ZrNiSi2 (P4/mmm); MACE-MPA-0 (machine-learned potential); elastic constant C44: 75.44 GPa
niobium tin sulfide NbSnS4 (No. 156); DFT-LDA; density of states within about 0.2 eV of the Fermi level: 0.380 states/eV per atom
beta-TaNO (P21/c), +0.8% biaxial strain in the (010) plane; DFT-LDA; energy relative to the unstrained cell: 2.031 meV/atom; mean in-plane stress, positive in tension: 4.179 GPa
Li3AgCr2F12 (P-3); r²SCAN; magnetic moment: 0.22 μB per atom
SnSiO4 (No. 7); r²SCAN; computed band gap: 3.75 eV
chromium molybdenum oxide CrMoO6, freestanding sheet; GGA-PBE (remark: doubtful); mean distance to the nearest neighbour: 1.706 Å; height between the outermost atoms: 6.090 Å; lattice constant a: 3.534 Å; lattice constant b: 4.099 Å; mean distance from the Cr site to its 5 nearest neighbours: 1.842 Å
A15 Nb3Au; GGA-PBE; density of states within about 0.2 eV of the Fermi level: 1.444 states/eV per atom
FeTeSe (No. 31), +2% biaxial strain in the (001) plane; GGA-PBE (remark: doubtful); energy relative to the unstrained cell: 11.21 meV/atom
titanium molybdenum boride TiMo2B6 (No. 166); SevenNet-l3i5 (machine-learned potential); bulk modulus: 288 GPa
TiReS2Se2 (No. 187); r²SCAN; density of states within about 0.2 eV of the Fermi level: 0.505 states/eV per atom
half-Heusler ScNiBi; PBEsol+U; bulk modulus: 102 GPa
TlIn (Imma); GGA-PBE; formation energy: 0.02 eV per atom
lithium silver gold chloride Li3AgAuCl5 (No. 44); vdW-DF2; formation energy: -1.50 eV per atom
GaAlNP (No. 156), +1.2% uniaxial strain along [11-20]; PET-OMat-S (machine-learned potential) (remark: without LO-TO splitting); highest zone-center phonon: 646 cm⁻¹
WMo3S5Se3 (No. 8), +1.6% biaxial strain in the (100) plane; MACE-MPA-0+D3(BJ) (machine-learned potential); volume: 19.1 Å³ per atom
magnesium aluminum tin oxide MgAl2SnO6 (No. 155); SCAN; computed smallest direct gap: 2.221 eV
Tc2Al intermetallic (No. 139), -2.25% uniaxial strain along [001]; RPBE; density of states within about 0.2 eV of the Fermi level: 0.548 states/eV per atom; mean Fermi velocity: 4.401 10⁵ m/s
GeSiC2 (No. 160), at 1 GPa; PBE+D3(BJ); lattice constant a: 3.153 Å; lattice constant c: 20.14 Å; density: 3.583 g/cm³; mean distance to the nearest neighbour: 1.824 Å; shortest distance from Si to its first shell of neighbours: 1.822 Å; longest distance from Si to its first shell of neighbours: 1.822 Å
rhombohedral aluminum carbide, +3% uniaxial strain along [0001]; GGA-PBEsol (remark: without LO-TO splitting); highest zone-center phonon: 790 cm⁻¹; vs expt.: Al4C3 (R-3m): highest zone-centre phonon 864 cm⁻¹ (the highest of six Raman-active modes, at room temperature, by Raman spectroscopy, on a powder)
Y2GaAlN4 (Imma), Imma order with 62% unlike pairs; DFT-LDA; volume: 11.6 Å³ per atom
scandium indium gallium oxide ScIn2GaO6 (No. 146); rSCAN; computed band gap: 3.23 eV
zirconium titanium oxide ZrTi3O8 (No. 71); r²SCAN; formation energy: -3.43 eV per atom
titanium niobium vanadium nitride TiNbVN3 (No. 44), +3% biaxial strain in the (100) plane; DFT-LDA; lattice constant a: 2.896 Å; lattice constant b: 4.338 Å; lattice constant c: 9.225 Å; density: 6.698 g/cm³; mean distance to the nearest neighbour: 2.078 Å; shortest distance from Ti to its first shell of neighbours: 2.039 Å
lithium niobium vanadium oxide LiNbV2O8 (No. 59); PBE+U; largest spin moment on one atom: 0.000 μB
silver indium silicide Ag2In2Si (No. 8); GGA-PBEsol; computed band gap: 0.00 eV
alpha-germanium telluride (No. 160), -1.6% biaxial strain in the (0001) plane; GGA-PBEsol; lattice constant a: 4.096 Å; lattice constant c: 10.63 Å; density: 6.461 g/cm³; mean distance to the nearest neighbour: 2.810 Å; shortest distance from Ge to its first shell of neighbours: 2.810 Å; longest distance from Ge to its first shell of neighbours: 3.113 Å; vs expt.: unstrained GeTe (R3m): a = 4.163 Å (powder X-ray diffraction), density 6.14 g/cm³
ε-AuSn2, -1.5% biaxial strain in the (001) plane; GGA-PBE; volume: 25.2 Å³ per atom; vs expt.: unstrained AuSn2 (Pbca): volume 23.88 Å³/atom (diffraction)
SnGe3I8 (No. 187); rev-vdW-DF2; computed band gap: 1.20 eV
Cd2SSe (No. 8), -0.5% biaxial strain in the (100) plane; MACE-MPA-0+D3(BJ) (machine-learned potential); volume: 27.0 Å³ per atom
TaNbCN (No. 25), +1.2% biaxial strain in the (010) plane; GGA-PBEsol; density of states within about 0.2 eV of the Fermi level: 0.533 states/eV per atom; mean Fermi velocity: 3.755 10⁵ m/s; energy relative to the unstrained cell: 7.194 meV/atom; mean in-plane stress, positive in tension: 8.478 GPa
Sc2YBN4 (No. 156), at 8 GPa; vdW-DF-cx; computed band gap: 1.76 eV
wurtzite gallium antimonide; MACE-MPA-0 (machine-learned potential); volume: 29.7 Å³ per atom